Crystal	Symmetry	Method	Result	experiment
Ca2SbO3(OH)3	No. 185	HSE06 hybrid DFT	calculated Eg 5.02 eV	-
CsCuMoO4	No. 216	the Bethe-Salpeter equation (on r²SCAN's bands)	lowest singlet exciton binding energy from the Bethe–Salpeter equation 1.045 eV; energy offset ΔE of the lowest optically bright exciton from the lowest singlet state 41 meV; total oscillator strength f_tot of the first bright exciton 0.95 per nm³; energy of the lowest singlet exciton relative to the lowest triplet 70.7 meV	-
NaTa2Se4	No. 44	r2SCAN meta-GGA	volume 23.1 Å3/atom	-
KNaMgTiO4	No. 82	DFT (PBEsol)	formation energy -2.50 eV atom⁻¹	-
LiYSi	No. 189	r2SCAN meta-GGA	density ρ 3.40 g/cm³; E_coh 4.12 eV atom⁻¹; density of states at the Fermi energy 0.056 per eV per atom	-
La2Hf3O9	No. 51	r2SCAN meta-GGA	density ρ 7.92 g/cm³; E_coh 7.53 eV atom⁻¹	-
KCuHfS3	No. 63	r²SCAN+rVV10	calculated Eg 0.95 eV	band gap = 1.7 eV (powder, diffuse reflectance)
ScOCl	Pmmn	r2SCAN meta-GGA	CBM effective mass 2.06 m0	-
KLiTe	No. 129	r²SCAN+rVV10	density ρ 3.27 g/cm³; energy relative to competing phases -69 meV per atom; E_coh 2.94 eV atom⁻¹	-
RhIrP	F-43m	phonons alone in r²SCAN, at 300 K	mean free path of conduction electrons at room temperature with the r2SCAN meta-GGA 25.7 nm	-
RhI2Cl	No. 12	r²SCAN+rVV10	electron density-of-states effective mass 1.75 m0; m*e along the lightest axis 0.73 m0; maximum directional electron effective mass 3.75 m0; CB to CB+1 separation ΔE at the CBM k-point 0.33 eV; density of states effective mass of holes mdh 3.11 m0; smallest principal effective mass of holes 1.56 m0	-
Tl2TeO3	P-3m1	r2SCAN meta-GGA	mh* along the heaviest direction 3.97 m0; density of states effective mass of holes mdh 2.95 m0; VB1–VB2 splitting at the VBM 1.03 eV; smallest energy separation to the next band among states near the valence band maximum 0.51 eV	-